Computed values

Within DFT (LDA), Fe4CoIn2 (space group R-3m) is found to have a cell volume per atom of 12.8 A^3/atom. BaSe2Te (space group P-421m) was studied in MACE-MPA-0 (machine-learned potential), where its E_f equals -1.04 eV per atom. TiMoPtSi3 (space group Amm2) was studied in DFT-PBEsol, where its longest Pt–neighbour distance in the first coordination sphere equals 2.366 Å. Within r2SCAN0, KAlSiO4 (space group I-4) (-1.5% biaxial strain in the (001) plane, other dimensions held) is found to have a calculated smallest valence-to-conduction band gap at the same k-point of 7.617 eV and a median photon energy of the optical transitions of 16.32 eV. Within MACE-MPA-0 (machine-learned potential), MgCd2Zn4Te7 (space group R3m) ((0001) biaxial strain, ε = -0.75%) is found to have a cell volume per atom of 32.1 A^3/atom. Within DFT-PBEsol, Fe2PtCo2Ni2 (space group C2/m) is found to have a cell volume per atom of 11.4 A^3/atom. Within PET-OMAD-S (machine-learned potential), Al5Sb4As (space group R-3m) is found to have an incompressibility of 66 GPa. Within DFT (r2SCAN), BaFeCoP2 (space group F222) is found to have a D(E) averaged from about 0.4 eV below to about 0.4 eV above E_F of 0.479 states/eV per atom and an energy difference ΔE with respect to the I-4m2 ordered configuration of 0.865 meV atom⁻¹. FeCoSi (space group P63/mmc) (on the lattice of FeCoGa) was studied in WC, where its magnetic moment per atom equals 0.80 μ_B/atom. Within r2SCAN+D3(BJ), C28H16N2 (space group C2/c) (under 3 GPa pressure) is found to have a calculated energy gap of 1.46 eV. Within DFT (r2SCAN), Nb2CrMn3Co6 (space group C2/m) is found to have a cell volume per atom of 12.7 A^3/atom. Within DFT-PBEsol, HgZnSSe (space group P2/m) (in the unit cell of CdZnSSe) is found to have a D(E) averaged from about 0.2 eV below to about 0.2 eV above E_F of 0.286 states/eV per atom. Within DFT (LDA), SrAuIn3 (space group I4mm) (remark: doubtful: it includes the strain energy of another functional's geometry) is found to have an E_f of -0.52 eV per atom. Within optB88-vdW, HfInS2 (space group R-3m) is found to have an incompressibility of 39 GPa. Within DFT-PBEsol, Sc2TaNbN4O2 (space group Pm) (remark: without LO-TO splitting) is found to have a highest-frequency Γ mode without LO–TO splitting of 855 1/cm. Within PET-MAD-S 1.6 (machine-learned potential), Rb2GeBr3Cl2I (space group Cm) (Cm ordering, 50% unlike pairs) is found to have a configurational energy relative to the ordered Cm structure containing 60% unlike pairs of -1.473 meV atom⁻¹. Within DFT-PBEsol, KBa2O6I (space group Fm-3m) (remark: doubtful) is found to have an orientationally averaged effective hole mass (harmonic average) of 2.229 m₀. Within MS-B86bl, chalcopyrite ZnSnN2 is found to have a cell volume per atom of 13.8 A^3/atom. Within PET-MAD-S 1.6+D3(BJ) (machine-learned potential), RaSrSTe (space group R3m) (remark: without LO-TO splitting) is found to have a highest-frequency Γ mode without LO–TO splitting of 194 1/cm. Within r2SCAN+D3(BJ), MgHg5S6 (space group R32) is found to have an effective mass of electrons of 0.07 m₀. Within hybrid DFT (HSE06), Pb2Cd6S7Se (space group P3m1) is found to have a lowest photon energy hν with α ≥ 10 μm⁻¹ of 2.774 eV, a R at 589 nm of 20.17 %, a real refractive index (589 nm) of 2.628, an extinction coefficient at 589 nm of 0.073, a real refractive index (193 nm) of 2.108 and an extinction coefficient at 193 nm of 1.666. ThCr2Si2-type BaPd2As2 was studied in HSE12s, where its calculated energy gap equals 0.00 eV. Measurements on it find a band gap of 0 eV (a metal, no gap). BaBiF6 (space group C2/m) (in the unit cell of CaBiF6) was studied in r2SCAN+D4, where its D(E) averaged from about 0.2 eV below to about 0.2 eV above E_F equals 0.533 states/eV per atom. Within rVV10, Al2Se5 (space group C2/m) is found to have an E_f of -0.57 eV per atom.